Computed values

InSrN [P4/nmm] / rev-vdW-DF2 / average volume per atom: 21 A^3/atom
VFe4AlSi2 [R3m], -2.4% uniaxial strain along [0001] / CHGNet 0.3.0 (machine-learned potential) / average volume per atom: 11 A^3/atom
CSe2 [Pnma] / BLYP+D3(BJ) / average volume per atom: 28 A^3/atom
Bi2HgAgSr2 [P3m1], (0001) biaxial strain, ε = +0.75% / DFT-PBEsol / average volume per atom: 30 A^3/atom
C4H6N6O3 [C2/c], at 1 GPa / rVV10 / average volume per atom: 9 A^3/atom; vs measured: C4H6N6O3 (C2/c) at ambient pressure: volume 9.76 Å³/atom (100 K, diffraction)
Sn3V2Hf [Cmcm] / DFT-PBE / average volume per atom: 20 A^3/atom
C28H12F4N4O2S2 [P-1], external pressure of 4 GPa / r²SCAN+D3(BJ) (remark: doubtful: the cell isn't fully relaxed) / average volume per atom: 9 A^3/atom; vs measured: C28H12F4N4O2S2 (P-1) at ambient pressure: volume 11.58 Å³/atom (298 K, diffraction)
W5Ti7 [Cmmm] / EAM (force field) / average volume per atom: 17 A^3/atom
ε-Ti2N [P4_2/mnm], (100) biaxial strain, ε = -1.2% / DFT-PBEsol / average volume per atom: 12 A^3/atom; vs measured: unstrained Ti2N (P42/mnm): volume 12.37 Å³/atom (diffraction)
ZnHgMgTe3 [Imm2] / DFT-PBEsol / average volume per atom: 32 A^3/atom
Cu2Ga2Sn [P-3m1] / HSE12 / average volume per atom: 18 A^3/atom
TlGaSeTe [P-6m2], -4.5% biaxial strain in the (0001) plane / rev-vdW-DF2 / average volume per atom: 30 A^3/atom